DFT results

GGA-PBEsol run on monoclinic ordered Hf₀.₄Ti₀.₆N (C2/m), carbon atom occupying a nitrogen lattice site (site 1 of 3), 1 in 15 finished: a-axis length = 10.15 Å, b = 3.077 Å, length of lattice vector c = 7.533 Å, mean dopant-site bond length (CN = 6) = 2.146 Å, lattice volume change on a per-atom basis = 0.386 %
DFT-LDA run on cubic intermetallic Mg₄Ag₃Au (Im3̄m) finished: K_0 = 88 GPa
GGA-PBE run on tetragonal magnesium chromium oxide MgCr₂O₄ (I4₁/amd), neutral hydrogen in an interstitial position, 28-atom cell finished: total spin magnetic moment of the cell = 1 μ_B, largest single-site spin moment (m_max) = 3.635 μ_B
GGA-PBEsol run on rhombohedral ordered Mg₀.₄Cd₀.₄Hg₀.₂S (R3m) finished: m_h* (harmonic average over directions) = 0.340 mₑ, Voigt–Reuss–Hill shear modulus = 17.17 GPa, VRH Young's modulus = 47.02 GPa, elastic modulus C11 = 89.05 GPa, elastic modulus C12 = 48.65 GPa
GGA-PBEsol run on In2GaAlO6 (P-6m2), Zn substituting for Al, 1 in 4 finished: a-axis length = 3.311 Å, length of lattice vector c = 11.99 Å, mean dopant-site bond length (CN = 5) = 2.007 Å, lattice volume change on a per-atom basis = 1.138 %
revPBE+D3(BJ) run on triclinic Al₂PO₅ (P1̄) finished: average electron effective mass = 1.65 mₑ
r2SCAN meta-GGA run on orthorhombic intermetallic LaNiPt₄ (Cmmm) finished: N(E) within ~0.4 eV of E_F = 0.787 states/eV per atom
GGA-PBEsol run on L10 NiFe (P4/mmm), (110) surface, 5.2 Å film finished: surface energy γ = 2.8 J/m2
GGA-PBE run on cubic lead germanide PbGe (F4̄3m), (110) surface, 6.8 Å film finished: surface energy γ = 0.5 J/m2
MACE-MPA-0 (machine-learned potential) run on cubic calcium zinc manganese selenide CaZnMn₄Se₈ (F4̄3m) (remark: not the ground state) finished: Debye temperature derived from elastic moduli = 168.9 K
DFT-LDA run on monoclinic ordered HfTe₁.₅S₁.₅ (Pm), 2D sheet, 1 layer finished: N(E) within ~0.2 eV of E_F = 0.203 states/eV per atom
GGA-PBEsol run on orthorhombic ordered Ta₀.₅Nb₀.₅As₀.₅P₀.₅ (Imm2), (010) surface, 6.9 Å film finished: N(E) within ~0.2 eV of E_F = 0.542 states/eV per atom
DFT-LDA run on beta-Ga₂O₃ (C2/m), (001) surface, 11.2 Å film finished: CBM depth below vacuum = 5.8 eV [measured: Ga2O3 (C2/m): electron affinity 4 eV (approximate)]
GGA-PBE run on zinc-blende Sn₀.₅Ge₀.₅, (110) surface, 8.8 Å film, hydrogen-capped finished: CBM depth below vacuum = 4.0 eV
PBE0@PBE run on HfSSe (P3m1), sheet, 1 layer finished: CBM depth below vacuum = 4.3 eV
GGA-PBEsol run on L10 FePt, (101) surface, 4.4 Å film finished: N(E) within ~0.2 eV of E_F = 0.987 states/eV per atom, spin polarisation near the Fermi level = -61.02 %, largest single-site spin moment (m_max) = 3.124 μ_B
HSE06@PBE run on monoclinic ordered Sb₂S₁.₅Se₁.₅ (Pm), neutral selenium vacancy defect (site 2 of 6), 40-atom cell finished: theoretical maximum gap around the Fermi energy = 1.081 eV, theoretical energy gap between occupied and unoccupied states = 1.081 eV [measured: Sb2S1.5Se1.5 (alloy, Pnma): band gap 1.33 eV (nanostructure, optical absorption)]
PET-OMat-S (machine-learned potential) run on CrB-type CaSi (Cmcm), (001) surface, 9.7 Å film finished: surface energy γ = 0.8 J/m2
DFT-LDA run on rhombohedral CaHfO₂F₂ (R3m), (112̄0) surface, 3.7 Å film finished: average distance from each atom to its closest neighbor = 2.035 Å, film thickness measured between the outermost atomic centers = 2.646 Å, shortest interatomic distance d_min = 1.927 Å
GGA-PBE run on tetragonal iridium palladium nickel germanide IrPd₂NiGe₂ (P4/nmm), indium atom occupying a palladium lattice site (9-fold site), 25% In finished: N(E) within ~0.4 eV of E_F = 0.370 states/eV per atom
GGA-PBE run on rutile RhO₂, antimony atom occupying a rhodium lattice site, 1 in 8 finished: substitution energy = -1.5 eV
GGA-PBEsol run on orthorhombic ordered Ba₀.₅Ca₀.₅Al₄ (Cmmm) finished: N(E) within ~0.4 eV of E_F = 0.301 states/eV per atom
DFT-LDA run on trigonal intermetallic Cu₂Al₃ (P3̄m1), (101̄0) surface, 7.2 Å film finished: surface energy γ = 1.7 J/m2
PBE+D3(BJ) run on orthorhombic Sb₂Se₃ (Pnma), 2D sheet, 3 layers finished: energy of cleavage = 0.6 J/m2
GGA-PBE run on monoclinic ordered Si₂.₅Ge₁.₅C (C2), tin atom occupying a germanium lattice site (site 1 of 2), 1 in 9 finished: theoretical maximum gap around the Fermi energy = 0.615 eV, theoretical energy gap between occupied and unoccupied states = 0.615 eV
PBE+D3(BJ) run on PbSnO2 (P4/nmm), sheet, 2 layers finished: theoretical band gap E_g = 1.7 eV
GGA-PBE run on orthorhombic tantalum tungsten oxide TaWO₄ (Cmmm), (010) surface, 3.6 Å film finished: average distance from each atom to its closest neighbor = 1.979 Å, film thickness measured between the outermost atomic centers = 2.645 Å, shortest interatomic distance d_min = 1.922 Å
PET-MAD-S 1.6 (machine-learned potential) run on trigonal ordered Sc₀.₅Al₀.₅N (P3m1), (112̄0) surface, 6.7 Å film finished: surface energy γ = 1.6 J/m2
GGA-PBEsol run on trigonal AlBP₂ (P3m1), (112̄0) surface, 13.9 Å film finished: IP = 4.6 eV
GGA-PBEsol run on L12 NiPt3 (Pm-3m) finished: spin polarisation near the Fermi level = -27.11 %, Voigt–Reuss–Hill shear modulus = 97.65 GPa, VRH Young's modulus = 261.6 GPa, largest single-site spin moment (m_max) = 0.643 μ_B
GGA-PBE run on AgAl (R-3m), (11-20) surface, 4.4 Å film finished: electron work function = 4.5 eV
GGA-PBEsol run on monoclinic ordered CsMgBr₁.₅I₁.₅ (Pm) finished: ΔH_f = -1.6 eV atom⁻¹